{"compound": "LaPdBi", "space_group": "F-43m", "method": "revPBE", "volume [Å³/atom]": 28.6}
{"compound": "Sr-åkermanite (Sr2MgSi2O7)", "space_group": "P-421m", "method": "DFT-PBE", "volume [Å³/atom]": 14.2, "experiment": "volume 13.81 Å³/atom (293 K, diffraction)"}
{"compound": "ErBiW2O9", "space_group": "Pnma", "method": "LAK", "volume [Å³/atom]": 13.9, "experiment": "volume 13.79 Å³/atom (293 K, diffraction)"}
{"compound": "CsYHgSe3", "space_group": "Cmcm", "method": "DFT-HSE06", "volume [Å³/atom]": 32.2, "experiment": "volume 30.65 Å³/atom (153 K, diffraction)"}
{"compound": "Fe4O5", "space_group": "Cmcm", "method": "DFT-PBEsol", "volume [Å³/atom]": 9.4, "experiment": "volume 9.94 Å³/atom (diffraction)"}
{"compound": "Heusler Cu2NiSn", "method": "DFT-PBEsol", "volume [Å³/atom]": 13.3, "experiment": "volume 13.26 Å³/atom (diffraction)"}
{"compound": "K2EuGeSe5", "space_group": "P21/c", "method": "DFT-PBEsol", "volume [Å³/atom]": 28.0, "experiment": "volume 29.22 Å³/atom (167 K, diffraction)"}
{"compound": "vacancy-ordered double perovskite Cs2TeI6", "method": "r2SCAN+rVV10", "volume [Å³/atom]": 44.3}
{"compound": "CdCl2-type CoCl2", "space_group": "R-3m", "method": "revTPSS", "remark": "it relaxed far from the starting structure", "volume [Å³/atom]": 25.9, "experiment": "volume 21.09 Å³/atom (diffraction)"}
{"compound": "foordite (SnNb2O6)", "method": "BLYP", "volume [Å³/atom]": 14.0, "experiment": "volume 12.87 Å³/atom (diffraction)"}
{"compound": "Co3S4", "space_group": "Fd-3m", "method": "revPBE", "volume [Å³/atom]": 14.8, "experiment": "volume 14.91 Å³/atom (diffraction)"}
{"compound": "cubic Zr3N4", "method": "DFT-HSE06", "volume [Å³/atom]": 10.9, "experiment": "volume 10.94 Å³/atom (diffraction)"}
{"compound": "NaSc(SeO3)2", "space_group": "Pnma", "method": "revPBE+D3", "volume [Å³/atom]": 14.3, "experiment": "volume 14.24 Å³/atom (298 K, diffraction)"}
{"compound": "Eu3S4", "space_group": "I-43d", "method": "vdW-DF3-opt2", "volume [Å³/atom]": 21.8, "experiment": "volume 20.52 Å³/atom (diffraction)"}
{"compound": "L12 UAl3", "method": "r2SCAN+rVV10", "volume [Å³/atom]": 19.6, "experiment": "volume 19.23 Å³/atom (diffraction)"}
{"compound": "rhombohedral GaF3", "method": "DFT-r2SCAN", "volume [Å³/atom]": 11.6, "experiment": "volume 11.77 Å³/atom (293 K, diffraction)"}
{"compound": "ZrI3", "space_group": "Pmmn", "method": "optB88-vdW", "volume [Å³/atom]": 38.0, "experiment": "ZrI3 (P63/mcm): volume 37.78 Å³/atom (diffraction)"}
{"compound": "rhombohedral Sb", "space_group": "R-3m", "method": "B3LYP", "remark": "it relaxed far from the starting structure", "volume [Å³/atom]": 75.3, "experiment": "volume 30.14 Å³/atom (diffraction)"}
{"compound": "Ag2PdO2", "space_group": "Immm", "method": "DFT-HSE06", "volume [Å³/atom]": 14.0, "experiment": "volume 13.56 Å³/atom (diffraction)"}
{"compound": "Ba6BiB3S12", "space_group": "P21/c", "method": "vdW-DF3-opt2", "volume [Å³/atom]": 25.0, "experiment": "volume 25.68 Å³/atom (293 K, diffraction)"}
{"compound": "paraelectric SbSI", "method": "DFT-r2SCAN", "volume [Å³/atom]": 31.9, "experiment": "volume 29.73 Å³/atom (diffraction)"}
{"compound": "Cu3CdTi4O12", "space_group": "Im-3", "method": "DFT (LDA)", "volume [Å³/atom]": 9.7, "experiment": "volume 10.09 Å³/atom (diffraction)"}
{"compound": "Ba3Er2P4S16", "space_group": "Pbcn", "method": "BLYP", "volume [Å³/atom]": 27.7, "experiment": "volume 24.56 Å³/atom (293 K, diffraction)"}
{"compound": "orthorhombic PbCl2", "method": "vdW-DF3-opt2", "volume [Å³/atom]": 25.9, "experiment": "volume 25.91 Å³/atom (diffraction)"}
{"compound": "A15 Mo3Al", "method": "AM05", "volume [Å³/atom]": 14.8}
{"compound": "AgSbO3", "space_group": "Fd-3m", "method": "B3LYP", "volume [Å³/atom]": 14.0, "experiment": "volume 13.44 Å³/atom (298 K, diffraction)"}
{"compound": "bixbyite Y2O3", "method": "r2SCAN+rVV10", "volume [Å³/atom]": 14.8, "experiment": "volume 14.87 Å³/atom (diffraction)"}
{"compound": "K4Si23", "space_group": "Pm-3n", "method": "PBE+D3", "volume [Å³/atom]": 19.8, "experiment": "volume 20.24 Å³/atom (diffraction)"}
{"compound": "anglesite (PbSO4)", "space_group": "Pnma", "method": "DFT-HSE06", "volume [Å³/atom]": 13.8}
{"compound": "Ce3Ga3Ge2O10S3", "space_group": "P-62c", "method": "B3LYP", "volume [Å³/atom]": 16.3}
{"compound": "rock-salt LiF", "method": "PBEsol, at 300 K with vibrations, on the crystal relaxed again in that", "volume [Å³/atom]": 8.4, "experiment": "volume 8.17 Å³/atom (diffraction)"}
{"compound": "calcite-type CoCO3", "method": "rev-vdW-DF2", "volume [Å³/atom]": 9.3, "experiment": "volume 9.39 Å³/atom (diffraction)"}